Computed values

Compound  Space group  System  Method  Remark  Result  measured
H4MnO2Cl2  #12  uniaxial strain ε = +1.5% along [001]  DFT (PBEsol)  not the ground state  largest single-site spin moment (m_max) 4.459 μ_B; E_strain 0.357 meV atom⁻¹; uniaxial stress (+ tensile, − compressive) 0.492 GPa  -
SrRuTeO6  #149  biaxially strained by -2.25% in the (0001) plane, cell otherwise fixed  mTASK  -  largest single-site spin moment (m_max) 1.599 μ_B  -
ordered Sr0.5Ca0.5RuO3  #123  -  HSE06 hybrid DFT  -  largest single-site spin moment (m_max) 1.636 μ_B  -
Ba2MnO3  P-3m1  at 4 GPa  PBEsol+SOC  -  largest single-site spin moment (m_max) 4.427 μ_B; maximum magnitude of the site-projected orbital moment 0.001 μ_B  -
C4H12Cl2CoN20  P4nc  at 16 GPa  BLYP+U  -  largest single-site spin moment (m_max) 2.622 μ_B  -
U4Te3O4  #139  uniaxial strain ε = +3% along [001]  optPBE-vdW  -  largest single-site spin moment (m_max) 2.484 μ_B  -
MgV2TaO6  #146  -  HSE06 hybrid DFT  -  largest single-site spin moment (m_max) 2.470 μ_B  -
Mo2VSe2Te4  #156  -  ωB97X  -  largest single-site spin moment (m_max) 1.304 μ_B  -
Ca2MnBr6  R-3  -  HLE17  -  largest single-site spin moment (m_max) 4.604 μ_B  -
KCdCrBr6  #149  -  DD-PBE0  -  largest single-site spin moment (m_max) 3.050 μ_B  -
wolframite-type FeWO4  -  +1.5% (001) biaxial strain  HSE06 hybrid DFT  -  largest single-site spin moment (m_max) 3.682 μ_B  unstrained FeWO4 (P2/c): ordered moment = 4.75 μB (for Fe, 30 K, neutron powder diffraction)
Ag2CoSnS4  I-4  -  HSEsol  -  largest single-site spin moment (m_max) 2.506 μ_B  -
La4Ni3PtO10  P-1  -2% biaxial strain in the (001) plane  HSE06 hybrid DFT  -  largest single-site spin moment (m_max) 1.719 μ_B; E_strain 7.889 meV atom⁻¹; mean in-plane stress σ_∥ (positive = tensile) -4.657 GPa  -
GdOH  #166  -  WC  -  largest single-site spin moment (m_max) 6.885 μ_B  -
C32H22CuN8O4S4  #1  under 2 GPa pressure  B1WC  -  largest single-site spin moment (m_max) 0.385 μ_B  -
C6H18Cr2N12  #148  under 2 GPa pressure  rVV10  -  largest single-site spin moment (m_max) 2.645 μ_B  -